Task: estimate the HSE06+D3(BJ) result for akimotoite (MgSiO3) (R-3) (remark: doubtful: it includes the strain energy of another functional's geometry).
Answer: energy relative to the Cmcm structure -121.5 meV/atom

Task: estimate the DFT (LDA) result for Cu2GeHgS2Te2 (No. 5) (+1% biaxial strain in the (010) plane).
Answer: energy relative to the unstrained cell 0.953 meV/atom and mean in-plane stress, positive in tension 0.708 GPa

Q: What does r2SCAN+D3(BJ) give for GeN4O2Si3 (No. 1)?
A: The theoretical band gap is 4.89 eV.

Task: estimate the hybrid DFT (HSE06) result for Rb4SSe3 (No. 156).
Answer: volume 38.3 Å³ per atom

Q: What does DFT (r2SCAN) give for AlHg2I4In (No. 1) (remark: doubtful: differences from other cells or methods may come from unequal k-meshes, smearings or other settings)?
A: The mean electronic relative permittivity is 5.177.

Q: What does PET-OMat-S (machine-learned potential) give for Ag2AuSn (No. 156)?
A: The energy of formation is 0.03 eV per atom.

Q: What does GW (G₀W₀@r2SCAN) give for wurtzite magnesium selenide (No. 186) (+2% biaxial strain in the (0001) plane)?
A: The theoretical smallest direct gap is 4.236 eV.
Experimentally, unstrained MgSe (zinc blende, F-43m) has a band gap of 4.05 eV (300 K).

Q: What does HISS give for AgCu3Sn2Y4 (No. 8)?
A: The theoretical band gap is 0.00 eV.

Q: What does DFT (r2SCAN) give for Ag3Cs3Sb2 (No. 166)?
A: The lowest optical phonon at the zone centre (negative if imaginary) is 26.24 cm⁻¹, the mean electronic relative permittivity is 6.476 and the long-wavelength refractive index (mean over directions) is 2.545.

Task: estimate the hybrid DFT (HSE06) result for PdTa (No. 129) (-0.8% uniaxial strain along [100]) (remark: without LO-TO splitting).
Answer: top optical phonon 205 cm⁻¹

Task: estimate the G0W0+BSE result for AgHS (No. 39).
Answer: refractive index at 589 nm with excitons 2.440

Q: What does DFT-PBEsol give for Ag2Cl3Na (No. 139)?
A: The elastic constant C13 is 33.88 GPa, the elastic constant C33 is 72.15 GPa, the elastic constant C44 is 8.65 GPa, the Poisson's ratio (Hill average) is 0.383, the longitudinal speed of sound in a polycrystal is 3.602 km/s and the transverse speed of sound in a polycrystal is 1.568 km/s.

Q: What does PET-OMAD-S+D3(BJ) (machine-learned potential) give for CdLiP (No. 166)?
A: The lowest optical phonon at the zone centre (negative if imaginary) is 59.35 cm⁻¹, the mean lattice thermal conductivity at 300 K is 3.963 W/(m K), the lattice thermal conductivity across the c axis at 300 K is 4.606 W/(m K), the lattice thermal conductivity along the c axis at 300 K is 2.678 W/(m K) and the mean lattice thermal conductivity at 300 K with a single isotope of each element is 4.037 W/(m K).

Task: estimate the DFT-PBEsol result for F4LaLu3Te4 (No. 44).
Answer: volume 20.6 Å³ per atom

Task: estimate the r2SCAN+SOC result for GaHfNiPt (No. 187).
Answer: density of states within about 0.2 eV of the Fermi level 0.449 states/eV per atom

Q: What does RPA@r2SCAN give for AgAu2In (No. 123) (remark: doubtful: the cell and its end members may not have kept one structure)?
A: The energy of mixing from Ag3In and Au3In in the Pm-3m structure is -44.36 meV/atom.

Q: What does DFT-PBEsol give for antiperovskite NSbSr3?
A: The lattice constant a is 5.142 Å, the density is 4.868 g/cm³, the mean distance to the nearest neighbour is 2.784 Å and the mean distance from Sb to its 12 nearest neighbours is 3.636 Å.
Measurements on NSbSr3 (Pm-3m) find a = 5.173 Å (Guinier powder XRD).

Q: What does rMS-RPBEl give for Hf2TiSi6 (C222)?
A: The volume is 15.4 Å³ per atom.

Task: estimate the DSH result for Mg3BN3 (magnesium boron nitride) (No. 176).
Answer: theoretical band gap 3.64 eV

Task: estimate the DFT (r2SCAN) result for Al3Bi3Cs2H3K (No. 146).
Answer: volume 29.2 Å³ per atom

Task: estimate the B3PW91 result for Ga2Se2Te (No. 109) (-0.5% uniaxial strain along [001]).
Answer: theoretical band gap 2.96 eV

Task: estimate the DFT (r2SCAN) result for AsCaPt (No. 187).
Answer: density 8.047 g/cm³, mean distance to the nearest neighbour 2.692 Å, lattice constant a 4.223 Å, lattice constant c 4.142 Å and mean distance from the Ca site to its 12 nearest neighbours 3.199 Å

Task: estimate the HSE12s result for AlCuLiSc (No. 216) (on the lattice of LiScAuAl) (remark: without LO-TO splitting).
Answer: top optical phonon 391 cm⁻¹

Q: What does DFT-PBEsol give for CNRu2Ti2 (No. 6) (remark: doubtful: it relaxed to a cell whose proportions differ from the given one's by over 8%)?
A: The longitudinal speed of sound in a polycrystal is 7.157 km/s, the transverse speed of sound in a polycrystal is 3.684 km/s and the elastic Debye temperature is 544.3 K.

Task: estimate the DFT-PBEsol result for CdInLi2 (No. 216).
Answer: electron-phonon coupling constant λ 0.340 and electrons' mean free path at 300 K 16.38 nm

Q: What does DFT (r2SCAN) give for KTe3V (No. 20)?
A: The shear modulus (Hill average) is 7.99 GPa, the Young's modulus (Hill average) is 21.21 GPa, the Poisson's ratio (Hill average) is 0.327, the longitudinal speed of sound in a polycrystal is 2.502 km/s, the transverse speed of sound in a polycrystal is 1.269 km/s and the elastic Debye temperature is 133.9 K.

Task: estimate the MACE-MPA-0+D3(BJ) (machine-learned potential) result for GeS4Sc2 (No. 166).
Answer: shear modulus (Hill average) 5.36 GPa, Young's modulus (Hill average) 15.32 GPa, elastic constant C11 63.98 GPa, elastic constant C12 36.19 GPa, elastic constant C13 21.32 GPa and elastic constant C33 47.59 GPa

Task: estimate the r2SCAN+rVV10 result for SSe2TeZr2 (No. 156).
Answer: volume 26.6 Å³ per atom

Q: What does hybrid DFT (HSE06) give for CuHgAs (P63mc) (remark: doubtful: it relaxed to a cell whose proportions differ from the given one's by over 8%)?
A: The density of states within about 0.2 eV of the Fermi level is 0.181 states/eV per atom.

Q: What does hybrid DFT (HSE06) give for Sc2Se (No. 186) (on the lattice of Sc2S) (remark: without LO-TO splitting)?
A: The top optical phonon is 282 cm⁻¹.

Q: What does MACE-MPA-0 (machine-learned potential) give for AuAl (P6/mmm)?
A: The volume is 19.7 Å³ per atom.

Task: estimate the DFT (r2SCAN) result for F8InPd2 (No. 12) (+1% uniaxial strain along [010]).
Answer: lowest optical phonon at the zone centre (negative if imaginary) 69.08 cm⁻¹